DFT results

tetragonal BiKO6Ti2 (P4/mmm), P = 2.5 GPa by PET-OMat-S (machine-learned potential) → cell volume per atom 12 Å3/atom
tetragonal HfO4Zr (P-4m2), +2.4% axial strain in the [001] direction by revPBE → cell volume per atom 12 Å3/atom
tetragonal IrLaSi3 (I4mm), (110) in-plane biaxial strain of -2.25% by DFT (r2SCAN) → cell volume per atom 18 Å3/atom; vs experiment: unstrained IrLaSi3 (I4mm): volume = 18.04 Å³/atom (diffraction)
trigonal CSi (P3m1) by PET-OMAD-S (machine-learned potential) → cell volume per atom 11 Å3/atom; vs experiment: CSi (R3m): volume = 10.34 Å³/atom (diffraction)
hexagonal close-packed Pt by DFT (PBE) → cell volume per atom 16 Å3/atom; vs experiment: Pt (Fm-3m): volume = 15.09 Å³/atom (diffraction)
tetragonal Br3Cl3Cs2Ge2 (P-4m2) by PET-OMat-S (machine-learned potential) → cell volume per atom 33 Å3/atom
tetragonal O2Ti (P42/nmc) by DFT (r2SCAN) → cell volume per atom 10 Å3/atom; vs experiment: O2Ti (P42/mnm): volume = 10.40 Å³/atom (diffraction)
TiTa7Al2C6 (P3m1), -1.5% biaxial strain in the (0001) plane by PET-OMAD-S (machine-learned potential) → cell volume per atom 12 Å3/atom
rhombohedral AlCdInO4 (R3m), (0001) in-plane biaxial strain of +1.5% by SevenNet-l3i5 (machine-learned potential) → cell volume per atom 13 Å3/atom
orthorhombic NiOSrTe (Cmcm), P = 4 GPa by DFT (PBEsol) → cell volume per atom 19 Å3/atom
wurtzite MgTe (P63mc), -1% biaxial strain in the (0001) plane by DFT (r2SCAN) → cell volume per atom 33 Å3/atom; vs experiment: unstrained MgTe (P63mc): volume = 32.42 Å³/atom (diffraction)
NbMoCo6 (P-6m2) by DFT (PBE) → cell volume per atom 12 Å3/atom
cubic FHSr (F-43m) by PET-OMat-S (machine-learned potential) → cell volume per atom 17 Å3/atom
monoclinic S3Sb4Se3 (Pm), +1% axial strain in the [010] direction by PBE+D3(BJ) → cell volume per atom 25 Å3/atom
monoclinic HfS2Se2Zr (C2), C2 configuration, 50% heteroatomic pairs by DFT (PBEsol) → cell volume per atom 30 Å3/atom
trigonal Al2GaIn9Se9Te3 (P31m) by MACE-MPA-0+D3(BJ) (machine-learned potential) → cell volume per atom 30 Å3/atom